C5H7NO3 (Fdd2): calculated and measured properties

Volume. Calculations give 8.86 Å³/atom with r2SCAN+rVV10. Measurements give 9.82 Å³/atom (294 K, diffraction).